DFT (PBEsol) gives a sheet of MoReS₄ (+1.5% biaxial strain in its plane) a vacuum work function of 4.5 eV.

DFT (PBEsol) gives Au₃AsS₃ (No. 161) (on the lattice of Ag3AsS3) an average nearest-neighbour interatomic distance of 2.306 Å and a mean Au-site bond distance (CN = 3) of 2.594 Å.

DFT-LDA gives GeC (P3m1) (-4.5% biaxial strain in the (0001) plane, other dimensions held) a theoretical E_g^dir of 3.632 eV.

DFT-LDA predicts that SnGeSiO6 (P2) has an atomic volume of 17 A^3/atom.

HSE06 hybrid DFT gives mackinawite (FeS) (P4/nmm) (on the lattice of FeSe) (remark: doubtful) a theoretical electronic band gap of 0.0 eV. In experiments on unstrained FeS (phase not stated), the band gap is 0.1 eV.

RPBE gives HfSiO₄ (No. 3) (remark: doubtful) a hole effective mass m_h* harmonically averaged over directions of 2.239 m₀.

DFT (PBE) gives Hg₂Zn₂TeSe₃ (No. 42) a formation energy per atom of -0.4 eV per atom.

DFT (PBEsol) predicts that MnTe (No. 63) (remark: doubtful) has an atomic volume of 21 A^3/atom. When MnTe (P63/mmc) is measured, the volume is 25.08 Å³/atom (diffraction).

GFN1-xTB (tight binding) gives Cu2ClBr (P3m1) (+1.6% biaxial strain in the (0001) plane) an atomic volume of 23 A^3/atom.

DFT (PBE) gives MoCo2B4 (Immm) an a of 3.024 Å, a lattice parameter b of 3.066 Å, a c of 12.44 Å, a density of 7.402 g/cm³, an average nearest-neighbour interatomic distance of 1.936 Å and a d_min(B–first shell) of 1.789 Å. In the lab, it shows a = 3.013, b = 3.072, c = 12.524 Å (single crystal, 293 K, single-crystal X-ray diffraction, on the paper's own axes).

DFT (PBE) gives ordered Hf₀.₅Ti₀.₅O₂ (No. 12) (+2% biaxial strain in the (010) plane) an atomic volume of 13 A^3/atom.

RPBE predicts that rock-salt YN has an atomic volume of 15 A^3/atom. As measured, YN (Fm-3m) has a volume of 14.65 Å³/atom (diffraction).

PET-OMAD-S (machine-learned potential) predicts that Au₂PdIn₃Sn₆ (No. 8) (+0.75% biaxial strain in the (100) plane) has a strain-induced change in total energy of 0.480 meV atom⁻¹ and an average in-plane stress (σ_xx + σ_yy)/2 (tensile > 0) of 0.422 GPa.

DFT (PBE) gives ordered Ge₀.₅Si₀.₅C (No. 186) (on the lattice of TiSiC2) an effective mass of electrons of 0.34 m₀.

r2SCAN meta-GGA predicts that Re4SeTe7 (P3m1) (remark: doubtful: it includes the strain energy of another functional's geometry) has a formation energy per atom of 0.1 eV per atom.

DFT (PBEsol) gives Cd3BeS3Se (R3m) (+4.5% shear strain between [1-100] and [11-20]) a strain-induced change in total energy of 3.705 meV atom⁻¹ and a shearing stress of 1.175 GPa.

DFT (PBEsol) predicts that K₂Zn₆O₇ (No. 136) (-1.5% biaxial strain in the (100) plane) has a strain-induced change in total energy of 1.784 meV atom⁻¹ and an average in-plane stress (σ_xx + σ_yy)/2 (tensile > 0) of -2.222 GPa.

DFT (PBEsol) gives Sr₃ZnO₄ (No. 221) a longitudinal sound speed in the polycrystalline material of 5.870 km s⁻¹, a polycrystalline transverse sound velocity of 3.381 km s⁻¹ and a θ_D^el of 448.9 K.

DFT-LDA gives wurtzite InAs (No. 186) a lowest optical phonon frequency at Γ (imaginary shown as negative) of 37.05 1/cm.

PET-OMat-S (machine-learned potential) predicts that Mg₂GeSiN₄ (No. 7) has a formation energy per atom of -0.9 eV per atom.

GLLB-SC predicts that GaZrTaO₆ (No. 102) (at 7.5 GPa) has a hole effective mass m_h* harmonically averaged over directions of 1.976 m₀.

WC gives ZrSiC2 (R3m) a theoretical E_g^dir of 0.967 eV.

PET-OMat-S (machine-learned potential) predicts that MgO (-1.6% biaxial strain in the (111) plane) has an atomic volume of 9 A^3/atom. In the lab, unstrained MgO (Fm-3m) shows a volume of 9.28 Å³/atom (77 K, diffraction).

HSE06 hybrid DFT predicts that ZnSnP₂ (No. 115) has a theoretical electronic band gap of 1.2 eV. Experiment gives ZnSnP2 (I-42d) a band gap of 1.66 eV (298 K, direct).